Simulation summary

[PBEsol] hexagonal nickel monosulfide: cell volume per atom = 12.8 Å³ per atom [measured: volume 13.60 Å³/atom (diffraction)]
[PBEsol] tetragonal strontium hafnate: cell volume per atom = 13.4 Å³ per atom
[MACE-MPA-0 (machine-learned potential)] Pb2Ge5Si5 (P3m1): cell volume per atom = 24.6 Å³ per atom
[PBEsol+D3] C15 CaAl2 (Fd-3m), at 1 GPa: cell volume per atom = 20.2 Å³ per atom [measured: CaAl2 (Fd-3m) at ambient pressure: volume 21.49 Å³/atom (diffraction)]
[r2SCAN] CuAl2 (copper dialuminide) (I4/mmm), ε_biax = -1.2% in the (001) plane: cell volume per atom = 14.0 Å³ per atom [measured: unstrained CuAl2 (I4/mcm): volume 14.96 Å³/atom (diffraction)]
[rVV10] InAuB2C2 (P-3m1): cell volume per atom = 12.8 Å³ per atom
[LDA] Bi2Sb2SeTe5 (Cm): cell volume per atom = 30.8 Å³ per atom
[LDA] TaWCrC (P-3m1): cell volume per atom = 12.6 Å³ per atom